We ran DFT-HSE06 on orthorhombic PdMnP (space group Pmmn) (spin-parallel state) and found that its average DOS within approximately ±0.4 eV of the Fermi level is 0.274 states/eV per atom, its spin polarization near the Fermi level is 1.51 % and its maximum spin magnetic moment on a single atom is 2.808 μ_B.
We ran DFT-PBEsol on orthorhombic TaYO₄ (space group Cmc2₁) and found that its atomic volume is 13 Å³/atom. Experiment gives TaYO4 (P2/c) a volume of 12.25 Å³/atom (diffraction).
When monoclinic ZrMgK₂Se₃S (space group C2/m) (C2/m-type order, 44% pairs of dissimilar atoms) is calculated with DFT-PBEsol, the enthalpy of formation is -1.4 eV per atom.
We ran SevenNet-l3i5 (machine-learned potential) on EuCo4P3 (space group P4/mmm) (+2% biaxial strain in the (001) plane) and found that its atomic volume is 14 Å³/atom.